First-principles data

[r²SCAN] terbium dodecaboride (TbB12) (Fm-3m, #225): shear modulus = 214 GPa, Young's modulus = 487 GPa
[r2SCAN+rVV10] AuCsS3Sn (C2/m, #12): shear modulus = 7 GPa, Young's modulus = 19 GPa
[r²SCAN] Ga2SiTe (I-42d): shear modulus = 36 GPa, Young's modulus = 89 GPa
[r²SCAN] BaNb2O11P2 (R-3m, #166): shear modulus = 53 GPa, Young's modulus = 131 GPa
[r2SCAN+rVV10] Ge3SeTe4Y8 (R-3m, #166): shear modulus = 45 GPa, Young's modulus = 112 GPa
[GGA-PBEsol] C4MoTi4 (I4/m, #87): shear modulus = 154 GPa, Young's modulus = 380 GPa
[GGA-PBEsol] hexagonal close-packed titanium: shear modulus = 47 GPa, Young's modulus = 125 GPa; vs lab value: shear modulus = 43.99 GPa (polycrystal, 293 K, resonant ultrasound spectroscopy), Young's modulus = 110 GPa (hcp)
[r2SCAN+rVV10] barium indium niobate (Ba2InNbO6) (Fm-3m, #225): shear modulus = 90 GPa, Young's modulus = 228 GPa
[r²SCAN] Si5V6 (Ibam, #72): shear modulus = 131 GPa, Young's modulus = 315 GPa
[r²SCAN] Ca3Mg (P4/mmm, #123): shear modulus = 11 GPa, Young's modulus = 27 GPa
[r²SCAN] ordered Ga0.5Al0.5Sb (R3m, #160): shear modulus = 34 GPa, Young's modulus = 83 GPa
[r²SCAN] B4Co4Gd (P42/nmc, #137): shear modulus = 114 GPa, Young's modulus = 294 GPa